## Ag2AuIrS4 in Pbam
DFT-r2SCAN results
volume: 19.7 Å³ per atom

## Sr₁₂Nd₄O₁₅ in #229
DFT-r2SCAN results
volume: 17.4 Å³ per atom

## Ti₂Ta₃V₃O₁₆ in #2
DFT-r2SCAN results
volume: 10.9 Å³ per atom

## Sr₃Al₂Si₃O₁₂ in #230
r2SCAN0 results
volume: 11.0 Å³ per atom
expt.: volume 10.96 Å³/atom (diffraction)

## MoPt₃Sb₁₂ in #148
r2SCAN+rVV10 results
volume: 26.1 Å³ per atom

## PbIn₂Te₃ in #71
r2SCAN+rVV10 results
volume: 31.3 Å³ per atom

## RuZnSn in Fdd2
DFT-r2SCAN results
volume: 15.9 Å³ per atom

## Mn4Al3Si4 in I4/mmm
DFT-r2SCAN results
volume: 11.8 Å³ per atom

## Sr₃Ag₈TiNb₃O₁₃ in #129
r2SCAN+rVV10 results
volume: 14.2 Å³ per atom

## In3O in P-3m1
DFT-r2SCAN results
volume: 21.2 Å³ per atom

## KNbO₂ in #194
r2SCANh results
volume: 12.5 Å³ per atom

## CdTiSnS₄Cl₂ in #156
r2SCAN+rVV10 results
volume: 22.3 Å³ per atom

## BeZr₆Cl₁₂ in #2
DFT-r2SCAN results
volume: 27.5 Å³ per atom

## TaON in Pmn21
DFT-r2SCAN results
volume: 11.8 Å³ per atom
expt.: TaON (P21/c): volume 10.66 Å³/atom (diffraction)

## ScSbTe₃ in #160
vdW-DF-cx results
volume: 30.2 Å³ per atom

## Li₃Ti₃VPt₄In₄ in #160
r2SCAN+rVV10 results
volume: 16.4 Å³ per atom

## PbMnO3 in P63/mmc
r2SCAN+U results
volume: 12.0 Å³ per atom

## c-boron phosphide
r2SCAN+rVV10 results
volume: 11.6 Å³ per atom
expt.: volume 11.68 Å³/atom (diffraction)

## La₅Sn₃O in #140
r2SCAN+rVV10 results
volume: 30.3 Å³ per atom

## PbHf3O8 in P-4m2
DFT-HSE06 results
volume: 14.5 Å³ per atom

## KGeSb in P63mc
r2SCAN+rVV10 results
volume: 31.5 Å³ per atom

## Rb₂TlBaBi₄O₁₂ in #123
r2SCAN+rVV10 results
volume: 15.3 Å³ per atom

## NaBi3 in Pmmm
DFT-r2SCAN results
volume: 31.8 Å³ per atom

## WMoO6 in Pc
r2SCAN+U results
volume: 13.5 Å³ per atom